Formula  Symmetry  Case  Theory  Remark  Result  experiment
Zr3FeN  No. 63  -  r2SCAN  -  lattice constant a 3.265 Å; lattice constant b 11.24 Å; lattice constant c 8.751 Å; density 7.107 g/cm³; mean distance to the nearest neighbour 2.355 Å; shortest distance between two atoms 2.291 Å  -
La3AuAl3Si2  No. 157  neutral Al-on-Si antisite (Al_Si), relative to the pure elements, supercell of 27 atoms  MS2  doubtful: it includes the strain energy of another functional's geometry  formation energy 0.33 eV  -
anticotunnite lithium oxide(010) slab  -  9.3 Å thick film  PBEsol+D3  -  electron affinity 1.18 eV  -
Ta2VMo3  R-3m  -  PET-OMAD-S (machine-learned potential)  -  shear modulus (Hill average) 63.23 GPa; Young's modulus (Hill average) 173.1 GPa; highest zone-centre vibration of the computed cell 395.1 cm⁻¹; energy of mixing from TaV2 and TaMo2 in the Fd-3m structure -43.54 meV/atom; Poisson's ratio (Hill average) 0.369; longitudinal speed of sound in a polycrystal 5.024 km/s  -
FrLuS2(11-20) slab  No. 166  7.9 Å thick film  sX-LDA  -  electron affinity 2.07 eV  -
silver bismuth tungstate (AgBiW2O8)  No. 12  neutral Ag interstitial (Ag_i), 24 atoms/cell  HSE06  -  calculated widest gap near the Fermi level 3.455 eV; calculated gap between filled and empty levels 0.000 eV  -
Ba9LaAu4Bi2  C2/m  far pair  r2SCAN  doubtful  interaction energy of the pair (negative for attraction) -0.082 eV  -
Pb2RuBiO6  P21/c  (001) surface, 12.5 Å film  PBEsol  not the ground state  surface energy 0.62 J/m2  -
Ba4Rh2AuZn(11-20) slab  No. 187  11.3 Å thick film  HISS  -  calculated band gap 0.00 eV  -
Ge5Si9C2  No. 6  neutral Si-on-Ge antisite (Si_Ge) (next to 2 Ge and 2 Si), relative to the pure elements, supercell of 32 atoms  SOGGA11  doubtful: it includes the strain energy of another functional's geometry  formation energy -0.13 eV  -
CsClF2  Pnnm  (010) surface, 7.6 Å film  r2SCAN+D3(BJ)-ATM  -  electron affinity 2.89 eV  -
ScGaN2(010) slab  No. 12  7.7 Å thick film  BEEF-vdW  doubtful: the cell's symmetry or starting geometry may have kept it from a lower structure  electron affinity 4.02 eV  -
Ca3MgO4  Cmmm  Ga substituting for Mg, 1 in 4  r2SCAN+D3(BJ)-ATM  -  net spin moment of the cell 1 μB; largest spin moment on one atom 0.203 μB  -
Sr2SnI6  No. 12  2D form, 1L  r2SCAN+rVV10  doubtful: it includes the strain energy of another functional's geometry  formation energy -1.66 eV/atom  -
CuGa2AsSe2  I-4m2  Bi substituting for Se, 1 in 10  vdW-DF2  doubtful: the moment doesn't fit the electron count, so bands are partly filled on this k-mesh  calculated gap between filled and empty levels 0.000 eV  -
ZrTiPd2Cu2In2  P-4m2  Nb substituting for Zr, 1 in 4  HSE06  -  substitution energy 1.27 eV  -
Rh2Ni2AsP  No. 99  Bi dopant on an As site (Bi_As), substituted fraction x = 1/4  r2SCAN  -  lattice constant a 3.568 Å; lattice constant c 6.094 Å; mean distance from the doped site to its 9 nearest neighbours 2.627 Å; change in volume per atom 3.651 %  -
Sc2SbTe(11-20) slab  No. 166  4.1 Å thick film  TASK  -  calculated band gap 0.00 eV  -
L21 TaCo2Al  -  -  SOGGA11  -  density of states within about 0.4 eV of the Fermi level 0.639 states/eV per atom; spin polarisation near the Fermi level -4.64 %; largest spin moment on one atom 0.902 μB  ordered moment = 0.75 μB (for Co)
Pb5STe4  No. 12  -  LDA  doubtful  electron effective mass 0.12 m_e  -
IrSF  No. 156  2D form, 1L  rVV10  -  calculated band gap 1.73 eV  -
mercury sulfide (HgS)  No. 136  (110) surface, 12.7 Å thick film  HSE06  -  calculated band gap 1.29 eV  bulk HgS (P3221): band gap = 2.0 eV
Ru3Mo3Ni2  No. 99  -  HSE06  -  density of states within about 0.4 eV of the Fermi level 0.578 states/eV per atom  -
Mn5Si  No. 189  neutral Si-on-Mn antisite (Si_Mn) (next to 10 Mn and 2 Si), 36 atoms/cell  r2SCAN  -  mean outward shift of the defect site's first shell of neighbours 0.019 Å; largest shift of a host atom 0.117 Å  -